r²SCAN gives monoclinic hafnium copper silicide (Hf4CuSi4) in C2/m an average volume per atom of 16.3 Å^3/atom. In the lab, Hf4CuSi4 (C2/m) shows a volume of 16.43 Å³/atom (296 K, diffraction).
optB86b-vdW predicts that tetragonal HfAu intermetallic in P4/nmm has a D_calc of 16.30 g/cc, an energy above the convex hull of competing phases of -21 meV/atom and a DOS at E_F of 0.50 per eV per atom.